Calculated properties

MgScPt4Si2 in Amm2 / LAK / density of states within about 0.2 eV of the Fermi energy: 0.286 states/eV per atom
Nb4TiC4 in I4/m / GGA-PBEsol / enthalpy of formation: -0.73 eV/atom
Al₃Rh₂ in #70 / LDA (remark: doubtful: it includes the strain energy of another functional's geometry) / relative energy vs. the I4/mmm polymorph: 28.04 meV atom⁻¹
rock salt yttrium nitride in #225 / RS-DDH / calculated Eg: 0.88 eV [experiment: band gap 1.5 eV]
AlMnRuZr in #216, +1.6% uniaxial strain along [001], other dimensions held / PBEsol+DMFT / largest local d moment surviving at long times in the paramagnet: 2.310 Bohr magnetons / largest instantaneous d-shell magnetic moment: 2.791 Bohr magnetons
PtVMoS6 in Cm / rev-vdW-DF2 / volume per atom: 17.5 Å^3/atom
LiRb₂AsF₆ in #225, -3.6% uniaxial strain along [001] / GGA-PBEsol / volume per atom: 14.5 Å^3/atom
Fe2PtPd4Ni5 in Pm / MACE-MPA-0 (machine-learned potential) (remark: without LO-TO splitting) / ω_max(Γ): 229 cm⁻¹
Co₂Ti₂SiGe in #11, at 8 GPa / r²SCAN / calculated Eg: 0.00 eV
InCoRe in #107, on the lattice of MnCoIn / GGA-PBEsol / average nearest-neighbor distance ⟨dNN⟩: 2.569 Å / mean bond length between the Re site and its 4 nearest neighbours: 2.516 Å
HfZr3Mo2Si4 in Immm / HSE / calculated Eg: 0.00 eV
Pd3In2Sn3 in R-3m / PBEsol+DMFT / largest local d moment surviving at long times in the paramagnet: 0.013 Bohr magnetons / largest instantaneous d-shell magnetic moment: 0.657 Bohr magnetons / quasiparticle mass renormalization: 1.009
Fe5Ga in P4/mmm / PET-OMat-S (machine-learned potential) / enthalpy of formation: -0.03 eV/atom
Ru₂SrSiP in #107 / LDA / enthalpy of formation: -0.89 eV/atom
Hg₂CdMgSe₄ in #99, on the lattice of MgCdHg2S4 / HSE / calculated Eg: 0.00 eV
Co₆RhRu in #25, -1% biaxial strain in the (001) plane / GGA-PBEsol / distance from Rh to its farthest first-shell neighbor: 2.563 Å / out-of-plane strain normal to (001): 0.770 %
tin monoxide in #29, +3% uniaxial strain along [100], other dimensions held / SCAN+rVV10 / calculated Eg: 1.82 eV [experiment: unstrained SnO (P4/nmm): band gap 0.7 eV]
CoPtRh3Al3 in P4mm / MACE-MPA-0 (machine-learned potential) / elastic stiffness coefficient c44: 119.9 GPa / Voigt-Reuss-Hill Poisson ratio ν_VRH: 0.295 / polycrystalline P-wave velocity: 5.777 km s⁻¹ / polycrystalline shear wave velocity: 3.113 km s⁻¹ / θD from elastic constants: 435.0 K
IrPt₇ in #225 / SevenNet-l3i5 (machine-learned potential) / enthalpy of formation: 0.04 eV/atom
Pb₂SnSTe₂ in #44 / r²SCAN / volume per atom: 31.5 Å^3/atom
NiAg₈ in #139, +3% biaxial strain in the (001) plane, other dimensions held / HSE / strain energy per atom: 16.64 meV atom⁻¹ / ⟨σ∥⟩ (tension positive): 4.803 GPa
NbCrSr₂O₆ in #225, spins ferromagnetic / r²SCAN / largest atomic spin magnetic moment: 2.749 Bohr magnetons
GaFeMn₄ in #12 / GGA-PBEsol (remark: doubtful) / unit cell dimension a: 7.958 Å / b-axis lattice constant: 3.583 Å / c-axis lattice parameter: 5.041 Å / density ρ: 8.441 g/cm³ / average nearest-neighbor distance ⟨dNN⟩: 2.447 Å / lattice parameter β (conventional cell): 109.0 °
GaInCr₈ in #83, +1.5% shear strain between [110] and [001] / r²SCAN / density of states within about 0.2 eV of the Fermi energy: 0.099 states/eV per atom / largest atomic spin magnetic moment: 2.353 Bohr magnetons
Sn₂CuAu₇Ag in #8, -2.25% uniaxial strain along [100] / GGA-PBEsol / density of states within about 0.4 eV of the Fermi energy: 0.314 states/eV per atom / strain energy per atom: 1.149 meV atom⁻¹ / stress along the uniaxial loading direction (positive for tension): -0.915 GPa
Ni₅MgBaP₂ in #123, +1% uniaxial strain along [110] / GGA-PBEsol / density of states within about 0.2 eV of the Fermi energy: 0.652 states/eV per atom / strain energy per atom: 0.037 meV atom⁻¹ / stress along the uniaxial loading direction (positive for tension): 0.186 GPa
Al₂SnCo in #63 / HSE / θD from elastic constants: 423.9 K
CoRbO₆Br in #149 / r²SCAN / magnetic moment per atom: 0.11 Bohr magnetons per atom
Ag₂Pd₅Te in #107, +2.4% uniaxial strain along [001] / HSE / volume per atom: 16.6 Å^3/atom
HFeOSe in #6, -3% biaxial strain in the (010) plane / PET-OMat-S (machine-learned potential) (remark: doubtful: it relaxed to a cell whose proportions differ from the given one's by over 8%) / strain energy per atom: 4.198 meV atom⁻¹ / ⟨σ∥⟩ (tension positive): -1.546 GPa
WMg₄Te₃O₁₆ in #5, -3% biaxial strain in the (001) plane / r²SCAN / orientationally averaged effective hole mass (harmonic average): 4.835 m0 / strain energy per atom: 19.57 meV atom⁻¹ / ⟨σ∥⟩ (tension positive): -9.706 GPa
Rb2K2ZnP2 in R-3m, +1.2% uniaxial strain along [1-100] / HSE / volume per atom: 37.0 Å^3/atom